{"compound": "K1 Pt1 Tl1", "space_group": "No. 216", "method": "r²SCAN", "cell volume per atom [A^3/atom]": 31.4}
{"compound": "O4 Tc1 Ti1", "space_group": "No. 65", "method": "r²SCAN", "cell volume per atom [A^3/atom]": 10.8}
{"compound": "O7 Ru2 Sr2", "space_group": "No. 227", "method": "r²SCAN", "cell volume per atom [A^3/atom]": 12.9}
{"compound": "delafossite CuScO2", "space_group": "No. 166", "method": "r²SCAN", "cell volume per atom [A^3/atom]": 12.7, "measured": "volume 12.75 Å³/atom (diffraction)"}
{"compound": "B1 C2 Ti3", "space_group": "No. 63", "method": "r²SCAN", "cell volume per atom [A^3/atom]": 10.4}
{"compound": "In2 N4 W1", "space_group": "No. 91", "method": "r²SCAN", "cell volume per atom [A^3/atom]": 13.1}
{"compound": "Ge1 O4 Sn1", "space_group": "No. 88", "method": "r²SCAN", "cell volume per atom [A^3/atom]": 10.3}
{"compound": "RuVO5", "space_group": "Pbcm", "method": "r²SCAN+rVV10", "cell volume per atom [A^3/atom]": 10.3}
{"compound": "As4 Ba1 Ga2 La2", "space_group": "No. 2", "method": "r²SCAN", "cell volume per atom [A^3/atom]": 28.0}
{"compound": "FePd2Be3", "space_group": "P4/mmm", "method": "GGA-PBEsol", "cell volume per atom [A^3/atom]": 10.2}
{"compound": "Ge3 In1 N3", "space_group": "No. 12", "method": "r²SCAN", "cell volume per atom [A^3/atom]": 16.8}
{"compound": "Cs2 I4 Mn1", "space_group": "No. 11", "method": "r²SCAN+U+rVV10", "cell volume per atom [A^3/atom]": 46.4}
{"compound": "Ca3 O4 Sn1", "space_group": "No. 166", "method": "r²SCAN", "cell volume per atom [A^3/atom]": 14.9}
{"compound": "Bi2 O5 S1", "space_group": "No. 2", "method": "r²SCAN+rVV10", "cell volume per atom [A^3/atom]": 14.4}
{"compound": "Ge1 Pd1 S6 Sb2", "space_group": "No. 12", "method": "r²SCAN+rVV10", "cell volume per atom [A^3/atom]": 24.7}
{"compound": "O5 Pt1 Sn3", "space_group": "No. 15", "method": "r²SCAN+rVV10", "cell volume per atom [A^3/atom]": 13.1}
{"compound": "Au2 Bi1 Si3", "space_group": "No. 1", "method": "r²SCAN", "cell volume per atom [A^3/atom]": 21.9}
{"compound": "Co1 F1 O1", "space_group": "No. 59", "method": "r²SCAN+U+rVV10", "cell volume per atom [A^3/atom]": 9.7}
{"compound": "Ge1 Sr1 W4", "space_group": "No. 51", "method": "r²SCAN", "cell volume per atom [A^3/atom]": 20.2}
{"compound": "B12 Cu1 La4 Mn3 Si4", "space_group": "No. 21", "method": "r²SCAN", "cell volume per atom [A^3/atom]": 13.5}
{"compound": "Ca2 O5 Pd2", "space_group": "No. 14", "method": "r²SCAN", "cell volume per atom [A^3/atom]": 12.3}
{"compound": "O3 Sn1 Zr1", "space_group": "No. 167", "method": "r²SCAN+rVV10", "cell volume per atom [A^3/atom]": 13.8}
{"compound": "La2 O5 Sr1 Zn1", "space_group": "No. 90", "method": "r²SCAN", "cell volume per atom [A^3/atom]": 15.0}
{"compound": "La2WO5(O2)", "space_group": "I4/mcm", "method": "r²SCAN+rVV10", "cell volume per atom [A^3/atom]": 15.9}